Within r²SCAN, Fe3Co2Si3 (Cmmm) is found to have a cell volume per atom of 10.6 Å³ per atom.
Ba2MgAgAl4 (C2/m) was studied in r²SCAN, where its cell volume per atom equals 28.5 Å³ per atom.
Ni3Cu5 (Cmmm) was studied in HSEsol, where its cell volume per atom equals 10.9 Å³ per atom.
Within PET-MAD-S 1.6 (machine-learned potential), Zr3HfTi2GeSi2 (Amm2) is found to have a cell volume per atom of 18.5 Å³ per atom.
Within MACE-MPA-0 (machine-learned potential), MgCd2SSe2 (Cmc21) is found to have a cell volume per atom of 27.8 Å³ per atom.
Within PBEsol, PtAg3 (Pm-3m) is found to have a cell volume per atom of 16.1 Å³ per atom.
Sn2PbCdTe4 (Cmmm) was studied in PET-OMAD-S (machine-learned potential), where its cell volume per atom equals 30.4 Å³ per atom.
Within PET-OMat-S (machine-learned potential), Ag4Al3GaTe8 (Cm) is found to have a cell volume per atom of 31.9 Å³ per atom.
InAl4GaSe5S (Cm) was studied in r2SCAN+D3(BJ), where its cell volume per atom equals 25.0 Å³ per atom.
Within rSCAN, In2Al2PAs3 (Cmm2) is found to have a cell volume per atom of 24.8 Å³ per atom.
Within MACE-MPA-0 (machine-learned potential), AgIn4 (I4/mmm) is found to have a cell volume per atom of 24.9 Å³ per atom.
Within PET-OMat-S (machine-learned potential), HoH3O3 (P63/m) is found to have a cell volume per atom of 8.7 Å³ per atom. In experiments on it, the volume is 8.63 Å³/atom (diffraction).
PdNi2 (P-3m1) was studied in PBEsol, where its cell volume per atom equals 12.0 Å³ per atom.
Ca2ScAgTe4 (P2/m) was studied in optB88-vdW, where its cell volume per atom equals 29.6 Å³ per atom.
Within r²SCAN, InRhO3 perovskite is found to have a cell volume per atom of 11.0 Å³ per atom.
Within r²SCAN, PbAl2ZrO6 (P-3m1) is found to have a cell volume per atom of 12.2 Å³ per atom.
Within vdW-DF2, Ti3V2Al (Cmmm) is found to have a cell volume per atom of 16.2 Å³ per atom.
Within PBEsol, Ta2Ni3Al (P63/mmc) is found to have a cell volume per atom of 13.0 Å³ per atom.
Within r²SCAN, In6Se3S5 (Cm) is found to have a cell volume per atom of 25.3 Å³ per atom.
Hf2Ni2Ga (P4/mbm) was studied in PBEsol, where its cell volume per atom equals 15.4 Å³ per atom.
Within r²SCAN, MgCd3Se4 (P-43m) is found to have a cell volume per atom of 28.2 Å³ per atom.
Within MS-PBEl, AuCuIn2Te4 (Fmm2) is found to have a cell volume per atom of 31.7 Å³ per atom.
TiSnSb (Fddd) was studied in PBEsol, where its cell volume per atom equals 21.2 Å³ per atom. Experiment gives it a volume of 21.56 Å³/atom (diffraction).
Within N12, Hf2Ta2GaSi (C2) is found to have a cell volume per atom of 17.3 Å³ per atom.